{"compound": "MnCo2Mg3", "space_group": "P4/mmm", "method": "PBEsol+SOC", "density of states within about 0.2 eV of the Fermi level [states/eV per atom]": 1.168, "largest spin moment on one atom [μB]": 3.620, "largest orbital moment on one atom, in size [μB]": 0.105}
{"compound": "ordered CaZn3Si0.5Ge0.5", "space_group": "Amm2", "method": "LDA", "density of states within about 0.2 eV of the Fermi level [states/eV per atom]": 0.255}
{"compound": "CuTe", "space_group": "P4/nmm", "method": "rVV10", "density of states within about 0.2 eV of the Fermi level [states/eV per atom]": 0.570, "mean Fermi velocity [10⁵ m/s]": 5.417}
{"compound": "YAgCuCd", "space_group": "F-43m", "method": "rSCAN", "density of states within about 0.2 eV of the Fermi level [states/eV per atom]": 0.662, "mean Fermi velocity [10⁵ m/s]": 5.219}
{"compound": "MoVS2Se2", "space_group": "P-6m2", "method": "LDA", "density of states within about 0.2 eV of the Fermi level [states/eV per atom]": 0.584, "spin polarisation near the Fermi level [%]": -19.51, "largest spin moment on one atom [μB]": 0.393}
{"compound": "Hf4PbC2Se", "space_group": "P-6m2", "method": "TM", "density of states within about 0.2 eV of the Fermi level [states/eV per atom]": 0.293}
{"compound": "L12 TiPt3", "method": "PBEsol+D3(BJ)", "remark": "doubtful", "density of states within about 0.2 eV of the Fermi level [states/eV per atom]": 0.454, "mean Fermi velocity [10⁵ m/s]": 2.524}
{"compound": "LaMnSi", "space_group": "P4/nmm", "method": "BLYP", "density of states within about 0.2 eV of the Fermi level [states/eV per atom]": 0.808, "spin polarisation near the Fermi level [%]": -65.84, "largest spin moment on one atom [μB]": 1.756, "measured": "ordered moment 3.27 μB (powder, for Mn, 1.4 K, neutron diffraction)"}
{"compound": "Hf3Ga3Al2", "space_group": "Pmmm", "method": "LDA", "density of states within about 0.2 eV of the Fermi level [states/eV per atom]": 0.464}
{"compound": "Au2SnSb2", "space_group": "R-3m", "method": "LDA", "density of states within about 0.2 eV of the Fermi level [states/eV per atom]": 0.476}
{"compound": "Ba2Cu4Sn3Bi", "space_group": "P-4m2", "system": "+2% biaxial strain parallel to (100), zero out-of-plane strain", "method": "r2SCAN", "remark": "doubtful", "density of states within about 0.2 eV of the Fermi level [states/eV per atom]": 0.523}
{"compound": "CoV", "space_group": "Pm-3m", "method": "OFR2", "density of states within about 0.2 eV of the Fermi level [states/eV per atom]": 0.715, "mean Fermi velocity [10⁵ m/s]": 2.822, "spin polarisation near the Fermi level [%]": 71.57, "largest spin moment on one atom [μB]": 1.303}
{"compound": "Ni2Cu2Al3", "space_group": "I4mm", "system": "+2.4% biaxial strain parallel to (001), zero out-of-plane strain", "method": "PBEsol", "density of states within about 0.2 eV of the Fermi level [states/eV per atom]": 0.351, "energy relative to the unstrained cell [meV/atom]": 13.15, "mean in-plane stress, positive in tension [GPa]": 6.999}
{"compound": "Mg2ScAu2Ga2", "space_group": "R-3m", "method": "vdW-DF-cx", "density of states within about 0.2 eV of the Fermi level [states/eV per atom]": 0.343}
{"compound": "Zr3TiSe", "space_group": "Pm-3m", "method": "SCAN", "density of states within about 0.2 eV of the Fermi level [states/eV per atom]": 0.873}
{"compound": "Sc2TiCu", "space_group": "P4/mmm", "system": "-1.5% uniaxial strain along [001]", "method": "vdW-DF3-opt2", "density of states within about 0.2 eV of the Fermi level [states/eV per atom]": 1.138, "mean Fermi velocity [10⁵ m/s]": 2.494, "energy relative to the unstrained cell [meV/atom]": 0.696, "uniaxial stress, positive in tension [GPa]": -0.804}